Computed values

## Mg₃₄SiTe₃₆ (space group P4̄m2, no. 115)
r2SCAN+rVV10 results
shear modulus: 13 GPa
Young's modulus: 35 GPa

## potassium molybdate(VI) (space group Fd3̄m, no. 227)
HSE06 results
computed least direct gap: 6.18 eV

## Ta₃₅WN₁₈ (tantalum tungsten nitride) (space group Cm, no. 8), (010)-oriented surface
PBEsol results
surface energy: 3.18 J/m²

## Sr5PbGaN3 (space group Pnma)
HSE06 results
computed least direct gap: 0.11 eV
computed band gap with spin-orbit coupling: 0.00 eV

## CuVO₃ (copper vanadium oxide) (space group Imma, no. 74), (010)-oriented surface, on: cation
r2SCAN+U results
adsorption energy of H2O on a metal or metalloid ion: -1.14 eV
adsorption energy of NH3 on a metal or metalloid ion: -1.52 eV
adsorption energy of H2O on a metal or metalloid ion less that of NH3: 0.38 eV

## CeThO₄ (cerium thorium oxide) (space group P3̄m1, no. 164), (101̄4)-oriented surface
r2SCAN+rVV10 results
surface energy: 1.15 J/m²

## Ge₂Mn₃O₁₀ (space group C2/m, no. 12)
r2SCAN results
remark: the magnetic order is undecided
largest atomic moment: 2.58 μB
magnetisation: 0.19 T
lead of parallel spins over the best other order: -15.1 meV per magnetic atom

## CrB-type RuTh
r2SCAN results
shear modulus: 32 GPa
Young's modulus: 89 GPa

## La₂YAlO₆ (lanthanum yttrium aluminum oxide) (space group Cmc2₁, no. 36), (110)-oriented surface
band alignment in G0W0 (on r2SCAN's bands) results
ionisation energy by G0W0 at the most stable face: 5.97 eV
electron affinity by G0W0 at the most stable face: -0.56 eV

## barium metatantalate (space group P3̄1m, no. 162)
r2SCAN results
shear modulus: 39 GPa
Young's modulus: 104 GPa

## Nb₂Fe₃Al₃ intermetallic (space group R3̄m, no. 166)
r2SCAN results
volume: 14.3 Å³ per atom

## orthorhombic manganese(II) orthovanadate
r2SCAN+U results
remark: the magnetic order is undecided
largest atomic moment: 4.16 μB
magnetisation: 0.38 T
lead of parallel spins over the best other order: -18 meV per magnetic atom
experiment: ordered moment 4 μB (for Mn, 3.04 K, neutron powder diffraction)

## La₂NiCu₂ intermetallic (space group Cmcm, no. 63), (010)-oriented surface
learned potential, on a structure that it relaxed and DFT didn't results
adsorption energy of N by a learned potential, on a structure that it relaxed and DFT didn't: -1.19 eV

## Mg₃W₂O₁₀ (magnesium tungsten oxide) (space group P4₂/mnm, no. 136), element: O
r2SCAN+U results
energy of a vacancy of O in a face: 0.05 eV

## barium carbodiimide (space group C2/m, no. 12)
r2SCAN+rVV10 results
computed least direct gap: 4.19 eV

## Al₅LiSb₄Te₂(201̄) surface (space group C2, no. 5)
r2SCAN results
surface energy: 0.45 J/m²

## Ba₂ZnSe₃ (barium zinc selenide) (space group Pnma, no. 62)
r2SCAN+rVV10 results
formation energy: -1.89 eV per atom

## La₂GaN₃ (lanthanum gallium nitride) (space group C2/c, no. 15), lanthanum-site copper
r2SCAN, against HSE06's band edges results
defect's donor level, below the conduction-band bottom: 1.77 eV
defect's acceptor level, above the valence-band top: 0.85 eV
depth of Cu's deepest level: 0.95 eV

## B₂CsO₅TlZn (space group P2₁/c, no. 14)
HSE06 results
computed least direct gap: 4.74 eV

## Dy₃FO₁₂Se₄ (space group P6₃mc, no. 186)
TASK results
remark: 4f levels left out
computed band gap: 5.27 eV

## platinum(II) sulfate (space group Pccm, no. 49)
r2SCAN results
shear modulus: 19 GPa
Young's modulus: 50 GPa

## K₅As₄ (potassium arsenide) (space group I4₁/a, no. 88)
r2SCAN+rVV10 results
mean surface energy of the equilibrium shape: 0.28 J/m²
share of the equilibrium shape on its main form of face: 28 %
flatness of the equilibrium shape: 1
elongation of the equilibrium shape: 1.29
sphericity of the equilibrium shape: 0.93
formation energy of a 5 nm particle: -0.411 eV per atom

## CsSSe (space group P1̄, no. 2)
r2SCAN+rVV10 results
formation energy: -0.83 eV per atom

## BBa₂LaO₅ (space group I4/mcm, no. 140)
an estimate of Ce³⁺'s light (r2SCAN+U ΔSCF and a learned potential's force constants) results
remark: in a strongly distorted host
estimated Stokes shift of Ce³⁺: 0.26 eV
estimated width of each of Ce³⁺'s two emission bands at 300 K: 207 meV